orthorhombic MgNb2O6 [#18]; PBEsol; formation energy: -2.8 eV/atom; vs observed: MgNb2O6 (Pbcn): formation enthalpy = -2576 kJ/mol (powder, DSC heat of reaction of MgO with Nb2O5)
Pd7Ga3 [C2/m], -3% biaxial strain in the (001) plane, other dimensions held; PBE; strain energy per atom: 33.34 meV per atom; mean in-plane stress σ∥ (positive = tensile): -12.88 GPa
tetragonal IrNi [#123]; r2SCAN; V/N: 12 Å^3/atom
VCoSi [Pnma], +2.25% shear strain between [001] and [010]; r²SCAN+rVV10; near-Fermi-level density of states (DOS, window half-width ≈ 0.4 eV): 0.619 states/eV per atom